Calculated properties

Compound & Space group & System & Method & Remark & Result & expt. \\
\hline
Sr₄Bi₂O (100) surface & I4mm & 12.4 Å slab & vdW-DF3-opt2 & doubtful: it includes the strain energy of another functional's geometry & surface energy γ 0.80 J/m² & - \\
SrZnGa (100) surface & Imm2 & 4.6 Å slab & DFT (PBEsol) & - & surface energy γ 0.86 J/m² & - \\
Ti₆MoWSi₈ & Cmmm & - & DFT (r2SCAN) & - & density of states N(E) averaged over approximately E_F ± 0.4 eV 0.546 states/eV per atom; excess enthalpy over a mechanical mixture of Pmmm Ti₃MoSi₄ and Pmmm Ti₃WSi₄ -0.440 meV/atom & - \\
Co₂Pd₇Ni₅ & P3m1 & manganese atom occupying a nickel lattice site (MnNi) (site 4 of 5), doped with 20% manganese & hybrid DFT (HSE06) & - & density of states N(E) averaged over approximately E_F ± 0.4 eV 0.501 states/eV per atom; spin polarisation of the electronic states near the Fermi level -42.57 %; net spin magnetic moment per cell 13.46 μB; max. atomic spin moment m_s 4.079 μB & - \\
Cu2ZnSiSe2Te2 & C2 & Ge substituting for Si, 1 in 4 & DFT (r2SCAN) & - & lattice constant a 12.80 Å; lattice parameter b 5.777 Å; unit-cell parameter c 5.754 Å; avg. dopant–NN distance (4 neighbors) 2.522 Å; volume change per atom 0.670 % & - \\
ZrNbTe₄ & C2/m & free-standing 2D crystal, 1-layer & r2SCAN+D3(BJ) & - & density of states N(E) averaged over approximately E_F ± 0.2 eV 0.533 states/eV per atom & - \\
GeSi7C7Sn & P3m1 & - & DFT (PBEsol) & - & density of states N(E) averaged over approximately E_F ± 0.4 eV 0.147 states/eV per atom & - \\
SrCuAs & P63/mmc & - & DFT (r2SCAN) & - & lattice constant a 4.247 Å; unit-cell parameter c 8.570 Å; density 5.610 g/cm^3; average nearest-neighbor distance ⟨d_NN⟩ 2.720 Å; min. internuclear distance 2.452 Å & a = 4.273 Å (X-ray diffraction) \\
Ba₄SbTe₂Br (100) surface & I4/mmm & 13.8 Å slab & hybrid DFT (HSE06) & - & electron affinity (EA) 2.27 eV & - \\
HfRhSi & Pnma & - & vdW-DF-cx & - & density of states N(E) averaged over approximately E_F ± 0.4 eV 0.611 states/eV per atom & - \\
Ti₂Ir₂In & P4/mbm & - & optB88-vdW & - & density of states N(E) averaged over approximately E_F ± 0.4 eV 0.672 states/eV per atom & - \\
MgHfAs₂ (11-20) surface & R-3m & 5.7 Å slab & r2SCAN+D3(BJ) & - & WF 4.35 eV & - \\
CaIn₃Bi₂ (001) surface & C2/c & 4.5 Å slab & hybrid DFT (HSE06) & - & WF 4.37 eV & - \\
InGaS₃ & P6₁ & phosphorus atom occupying a sulfur lattice site (PS) (site 2 of 3), 1/18 substitution & DFT (r2SCAN) & - & net spin magnetic moment per cell 1 μB; max. atomic spin moment m_s 0.427 μB & - \\
Cu₂ZnI₄ & P-42m & neutral copper interstitial (Cuᵢ), cell size N_atoms = 28 & DFT (r2SCAN) & - & maximum displacement of a host atom from its unrelaxed position 0.351 Å & - \\
Ca3Mg4Y2 & - & (0001) film, about 10 Å thick (on the ordered crystal's own axes), with Ba for the outermost Ca & DFT (PBEsol) & - & WF 1.89 eV & - \\
SiC₂N₄ & Pn-3m & gold atom occupying a silicon lattice site (AuSi), 1/8 substitution & DFT (r2SCAN) & - & energy of substitution 10.59 eV & - \\
InCrO₃ (10-11) surface & R-3 & 8.6 Å slab & DFT (r2SCAN) & - & surface energy γ 1.79 J/m² & - \\
NbRhCo4 & F-43m & Cu substituting for Co, 1 in 16 & DFT (PBEsol) & - & density of states N(E) averaged over approximately E_F ± 0.4 eV 1.297 states/eV per atom; spin polarisation of the electronic states near the Fermi level -50.18 %; net spin magnetic moment per cell 20.62 μB; max. atomic spin moment m_s 1.394 μB & - \\
HfCuAl₅ & P4/mmm & - & hybrid DFT (HSE06) & - & density of states N(E) averaged over approximately E_F ± 0.4 eV 0.338 states/eV per atom & - \\
CaRu₂BGe₂ & P4/mmm & neutral vacant boron site (VB), 24-atom supercell, referenced to the pure elements & PET-OMat-S (machine-learned potential) & - & formation enthalpy -0.28 eV & - \\
MgGa₂Te₄ & I-4 & bismuth atom occupying a magnesium lattice site (BiMg), 1/5 substitution & hybrid DFT (HSE06) & doubtful: a missing or small moment may come from starting with too little spin, or none & energy of substitution 3.22 eV & - \\
ZrTi₃Zn₈ & P3m1 & neutral vacant zinc site (VZn) (site 1 of 4), cell size N_atoms = 36 & DFT (r2SCAN) & - & density of states N(E) averaged over approximately E_F ± 0.4 eV 0.469 states/eV per atom; spin polarisation of the electronic states near the Fermi level -3.82 %; net spin magnetic moment per cell 16.75 μB; max. atomic spin moment m_s 1.404 μB & - \\
HfAu2Zn & - & (110) film, about 9 Å thick & DFT (r2SCAN) & - & WF 4.59 eV & - \\